Calculated properties

- O5Ra2W (Pna21, #33): r²SCAN formation energy -2.9 eV per atom
- Al2Ni2Ru (I4/mmm, #139): r²SCAN density 7.43 g/cm³, cohesive energy 5.09 eV/atom, states at Fermi level 0.592 per eV per atom
- LiAg3O2 (Ibam): HSE06 volume 14 Å³ per atom; vs experiment: volume 14.10 Å³/atom (diffraction)
- TeTl (Pm-3m, #221): r²SCAN+rVV10 volume 30 Å³ per atom; vs experiment: TeTl (I4/mcm): volume 32.37 Å³/atom (diffraction)
- KMg2P3Zn2 (R-3m, #166): r²SCAN electronic permittivity by r2SCAN 8.49
- Ag2HgI4 (I-4, #82): HSE06 computed least direct gap 2.20 eV; vs experiment: Ag2HgI4 (I-4): band gap 2.45 eV (nanostructure, diffuse reflectance)
- PrRhSn (P-62m): r²SCAN+rVV10 formation energy -0.9 eV per atom
- FO6P2Y (Cmcm, #63): r²SCAN density 3.37 g/cm³, energy above competing phases 56 meV/atom, cohesive energy 5.79 eV/atom
- B2Sc3 (P-6m2, #187): r²SCAN volume 16 Å³ per atom
- Be2Pt (I4/mmm, #139): PBE density 11.18 g/cm³, energy above competing phases 86 meV/atom, cohesive energy 4.84 eV/atom, states at Fermi level 0.44 per eV per atom
- O3PbSn (R-3, #148): HSE06 computed least direct gap 4.40 eV; vs experiment: O3PbSn (Fd-3m): band gap 2.8 eV (powder, UV-vis diffuse reflectance)
- CaLi2Pd2 (I4/mmm, #139): PBEsol formation energy -0.4 eV per atom